First-principles data

PbTeF₆ [Fdd2, no. 43]
functional: r2SCAN
remark: without LO-TO splitting
highest phonon wavenumber at q = 0 (without LO–TO splitting): 637 cm-1

Sc₂PbBr₆Cl₂ [P2, no. 3]
functional: r2SCAN
remark: without LO-TO splitting
highest phonon wavenumber at q = 0 (without LO–TO splitting): 315 cm-1

sodium copper hafnium selenide (NaCuHfSe₃) [Cmcm, no. 63]
functional: r2SCAN+rVV10
remark: without LO-TO splitting
highest phonon wavenumber at q = 0 (without LO–TO splitting): 223 cm-1

GaSbO₃ [Pc, no. 7]
functional: r2SCAN
remark: without LO-TO splitting
highest phonon wavenumber at q = 0 (without LO–TO splitting): 845 cm-1

BiBO₃ [P2₁/c, no. 14]
functional: HSE06
remark: without LO-TO splitting
highest phonon wavenumber at q = 0 (without LO–TO splitting): 1333 cm-1

double perovskite TaSmBa₂O₆ [I4/m, no. 87]
functional: r2SCAN
remark: without LO-TO splitting
highest phonon wavenumber at q = 0 (without LO–TO splitting): 808 cm-1

MoTe2O7 [P21/c]
functional: r2SCAN
remark: without LO-TO splitting
highest phonon wavenumber at q = 0 (without LO–TO splitting): 943 cm-1

δ-CdI₂O₆
functional: r2SCAN+D4
remark: without LO-TO splitting
highest phonon wavenumber at q = 0 (without LO–TO splitting): 788 cm-1
observed: highest zone-centre phonon = 813 cm⁻¹ (powder, 35 K, infrared absorbance)

n = 3 Ruddlesden-Popper Ti₃Ca₄O₁₀
functional: r2SCAN
remark: without LO-TO splitting
highest phonon wavenumber at q = 0 (without LO–TO splitting): 807 cm-1

bismuth oxide (Bi₄O₇) [P2₁, no. 4]
functional: r2SCAN+rVV10
remark: without LO-TO splitting
highest phonon wavenumber at q = 0 (without LO–TO splitting): 647 cm-1

TaCu₃Te₂Se₂ [Cmm2, no. 35]
functional: r2SCAN
remark: without LO-TO splitting
highest phonon wavenumber at q = 0 (without LO–TO splitting): 275 cm-1

VO₂F [Cc, no. 9]
functional: r2SCAN
remark: without LO-TO splitting
highest phonon wavenumber at q = 0 (without LO–TO splitting): 1021 cm-1

Ra2LaI2Br5 [P21/m]
functional: r2SCAN+rVV10
remark: without LO-TO splitting
highest phonon wavenumber at q = 0 (without LO–TO splitting): 153 cm-1

Na₆As₂S₇ [R3, no. 146]
functional: r2SCAN
remark: without LO-TO splitting
highest phonon wavenumber at q = 0 (without LO–TO splitting): 433 cm-1

RbYTe₂O₆ [Pnma, no. 62]
functional: r2SCAN
remark: without LO-TO splitting
highest phonon wavenumber at q = 0 (without LO–TO splitting): 810 cm-1

Sr₃As₁₁P₃ [P1, no. 1]
functional: r2SCAN+rVV10
remark: without LO-TO splitting
highest phonon wavenumber at q = 0 (without LO–TO splitting): 368 cm-1

BaMgSe2 [Cmc21]
functional: r2SCAN+rVV10
remark: without LO-TO splitting
highest phonon wavenumber at q = 0 (without LO–TO splitting): 319 cm-1

calcium thorium fluoride (CaThF₆) [P321, no. 150]
functional: HSE06
remark: without LO-TO splitting
highest phonon wavenumber at q = 0 (without LO–TO splitting): 504 cm-1

LiNbRhAl intermetallic [F-43m, no. 216]
functional: r2SCAN
remark: without LO-TO splitting
highest phonon wavenumber at q = 0 (without LO–TO splitting): 456 cm-1

In₈LuP₉S₃₆ [I-4, no. 82]
functional: r2SCAN+rVV10
remark: without LO-TO splitting
highest phonon wavenumber at q = 0 (without LO–TO splitting): 568 cm-1

K₂ClF₆H [P-1, no. 2]
functional: HSE06
remark: without LO-TO splitting
highest phonon wavenumber at q = 0 (without LO–TO splitting): 1339 cm-1

γ-CuCl
functional: r2SCAN+rVV10
remark: without LO-TO splitting
highest phonon wavenumber at q = 0 (without LO–TO splitting): 167 cm-1
observed: highest zone-centre phonon = 173 cm⁻¹ (single crystal, 80 K, Raman)

RbIO3 [R3m]
functional: r2SCAN
remark: without LO-TO splitting
highest phonon wavenumber at q = 0 (without LO–TO splitting): 754 cm-1

KSbP₂O₈ [R-3, no. 148]
functional: r2SCAN+rVV10
remark: without LO-TO splitting
highest phonon wavenumber at q = 0 (without LO–TO splitting): 1294 cm-1

CsV3O6(TeO3)2 [P63]
functional: r2SCAN
remark: without LO-TO splitting
highest phonon wavenumber at q = 0 (without LO–TO splitting): 964 cm-1

lutetium aluminum fluoride (Lu₃Al₂F₁₅) [R-3c, no. 167]
functional: r2SCAN
remark: without LO-TO splitting
highest phonon wavenumber at q = 0 (without LO–TO splitting): 713 cm-1

lithium lead oxide (Li₂PbO₃) [C2/m, no. 12]
functional: r2SCAN
remark: without LO-TO splitting
highest phonon wavenumber at q = 0 (without LO–TO splitting): 518 cm-1

Bi2O3 [P-3m1]
functional: r2SCAN+rVV10
remark: without LO-TO splitting
highest phonon wavenumber at q = 0 (without LO–TO splitting): 433 cm-1

GeOS [Cmc2₁, no. 36]
functional: r2SCAN+rVV10
remark: without LO-TO splitting
highest phonon wavenumber at q = 0 (without LO–TO splitting): 879 cm-1

lithium zinc iodide (LiZnI₇) [P1, no. 1]
functional: r2SCAN
remark: without LO-TO splitting
highest phonon wavenumber at q = 0 (without LO–TO splitting): 255 cm-1

cesium lead fluoride (Cs₃Pb₂F₇) [Cmc2₁, no. 36]
functional: r2SCAN
remark: without LO-TO splitting
highest phonon wavenumber at q = 0 (without LO–TO splitting): 403 cm-1

KZn4P3 [R-3m]
functional: r2SCAN
remark: without LO-TO splitting
highest phonon wavenumber at q = 0 (without LO–TO splitting): 328 cm-1